Simulation summary

(110)-oriented tetragonal lithium indate surface, 9.2 Å thick film by HSE06@PBE => calculated bandgap energy 3.05 eV; vs measured: bulk LiInO2 (tetragonal, I41/amd): band gap = 4.0 eV (powder, UV-vis diffuse reflectance)
(100)-oriented orthorhombic perovskite barium zirconium trisulfide surface, 3.5 Å thick film by HSE06@PBE => calculated bandgap energy 1.95 eV; vs measured: bulk BaZrS3 (Pnma): band gap = 1.92 eV (single crystal, 295 K, band-to-band photoluminescence)
Li, (0001) film, about 10 Å thick, with Au for the outermost Li by PBE => calculated bandgap energy 0.00 eV
trigonal SiH in P-3m1 by LDA => calculated bandgap energy 1.87 eV
tetragonal MgTa2O6 (magnesium ditantalate) in P42/mnm by HSE06@PBE => calculated bandgap energy 4.71 eV; vs measured: band gap = 4.28 eV (absorption edge in optical transmission)
trigonal BaSrHgAs2 in P3m1 by PBEsol => calculated bandgap energy 0.00 eV
(010)-oriented monoclinic LiMg2Sn surface in Cm, 10.0 Å thick film by PBE => calculated bandgap energy 0.00 eV
antifluorite Li2Se in Fm-3m, (111) surface, 17.4 Å film by PBEsol+SOC => calculated bandgap energy 2.89 eV